First-principles data

According to LDA, monoclinic Ni<sub>2</sub>PAsSe<sub>6</sub> in Cm, monoclinic ((001)-plane biaxial strain: -3.6%) has an atomic volume of 19.0 A^3/atom.
At the PBEsol level, tetragonal BaAl<sub>2</sub>HfO<sub>6</sub> in P4/mmm, tetragonal shows an atomic volume of 10.3 A^3/atom.
At the r2SCAN level, hcp Ru in P6<sub>3</sub>/mmc, hexagonal ((10-10)-plane biaxial strain: +1.5%) shows an atomic volume of 13.8 A^3/atom. As measured, unstrained Ru (P63/mmc) has a volume of 13.57 Å³/atom (diffraction).
At the PET-OMat-S (machine-learned potential) level, trigonal Ni<sub>4</sub>Ag<sub>5</sub>Sn<sub>3</sub> in P3m1, trigonal (at a pressure of 1.5 GPa) shows an atomic volume of 16.2 A^3/atom.
At the PBEsol level, AcN in P63mc (+0.75% biaxial strain in the (0001) plane) shows an atomic volume of 24.3 A^3/atom.
At the GFN1-xTB (tight binding) level, rock-salt TiN in Fm-3m shows an atomic volume of 9.2 A^3/atom. When TiN (Fm-3m) is measured, the volume is 9.51 Å³/atom (diffraction).
At the MACE-MPA-0 (machine-learned potential) level, monoclinic TaSbSe<sub>5</sub> in Pm, monoclinic shows an atomic volume of 38.2 A^3/atom.
According to PET-OMat-S (machine-learned potential), tetragonal ordered Mg<sub>0.25</sub>Zn<sub>0.75</sub>O in I-42m, tetragonal ((100)-plane biaxial strain: +1.5%) has an atomic volume of 12.5 A^3/atom.
According to PBE, monoclinic Hf<sub>2</sub>Ti<sub>2</sub>VSi<sub>3</sub> in Pm, monoclinic ((010)-plane biaxial strain: -0.75%) has an atomic volume of 16.4 A^3/atom.
At the SevenNet-0 (machine-learned potential) level, tetragonal PbZnTe<sub>2</sub> in I4/mcm, tetragonal (at a pressure of 3 GPa) shows an atomic volume of 27.4 A^3/atom.
According to PBEsol, fcc Ta has an atomic volume of 18.2 A^3/atom. As measured, Ta (P-421m) has a volume of 18.44 Å³/atom (295 K, diffraction).
According to PBEsol, orthorhombic NbTiN in Pmn2<sub>1</sub>, orthorhombic has an atomic volume of 12.6 A^3/atom.
According to LDA, cubic ordered HgTe<sub>0.75</sub>Se<sub>0.25</sub> in P-43m, cubic has an atomic volume of 32.2 A^3/atom.
At the RPBE level, Mg2TiGeO6 in R3 (+1.2% biaxial strain in the (0001) plane) shows an atomic volume of 10.9 A^3/atom.
According to PBE, monoclinic HfTa<sub>2</sub>C<sub>3</sub> in C2/m, monoclinic (-1.5% strain applied along the [010] axis) has an atomic volume of 11.5 A^3/atom.
According to PBE, monoclinic PdPtGe in Pm, monoclinic ((010)-plane biaxial strain: +1.6%) has an atomic volume of 15.7 A^3/atom.
At the PBE level, murashkoite (FeP) ((010)-plane biaxial strain: -2%) shows an atomic volume of 11.1 A^3/atom. Measurements on unstrained FeP (Pnma) find a volume of 11.80 Å³/atom (diffraction).
According to PET-OMat-S (machine-learned potential), tetragonal LuPd<sub>2</sub> in I4/mmm, tetragonal has an atomic volume of 18.4 A^3/atom.
According to PBEsol, Hf4WC5 in R-3m (+1.6% uniaxial strain along [0001]) has an atomic volume of 11.8 A^3/atom.
According to PET-OMat-S (machine-learned potential), orthorhombic AuPdSi<sub>2</sub> in Cmcm, orthorhombic (remark: doubtful: it relaxed to a cell whose proportions differ from the given one's by over 8%) has an atomic volume of 16.4 A^3/atom.
According to vdW-DF-cx, cubic CoNiSi in F-43m, cubic has an atomic volume of 12.6 A^3/atom.
According to PET-OMat-S (machine-learned potential), Sn2S3Se in Ima2 (+0.5% biaxial strain in the (001) plane) has an atomic volume of 25.3 A^3/atom.
At the LDA level, CaCd2AsBi in P3m1 shows an atomic volume of 25.7 A^3/atom.
According to PBE, orthorhombic ordered Ga<sub>0.5</sub>Al<sub>0.5</sub>As<sub>0.25</sub>P<sub>0.75</sub> in Fmm2, orthorhombic has an atomic volume of 21.5 A^3/atom.